DFT results

Q: What does LDA give for IrPd3 (P-6m2) (at 4 GPa)?
A: The volume is 13.9 Å³ per atom.

Task: estimate the GGA-PBE result for BaAu2O4 (I4_1/a).
Answer: mean electron effective mass 2.05 electron masses

Task: estimate the AM05 result for beta-quartz SiO2.
Answer: volume 13.8 Å³ per atom
Experimentally, it has a volume of 13.23 Å³/atom (diffraction).

Q: What does PBE+D3(BJ) give for Ta2Re2S7Se (P3m1)?
A: The density is 7.918 g/cm³, the mean distance to the nearest neighbour is 2.436 Å, the lattice constant a is 3.260 Å, the lattice constant c is 23.64 Å and the mean distance from the Re site to its 6 nearest neighbours is 2.430 Å.